First-principles data

| Compound | Symmetry | Method | Formation energy [eV per atom] | expt. |
|---|---|---|---|---|
| hexagonal YGa₂ intermetallic | P6/mmm | MS2 | -0.7 | formation enthalpy = -204.3 kJ/mol (powder, high-temperature direct synthesis calorimetry) |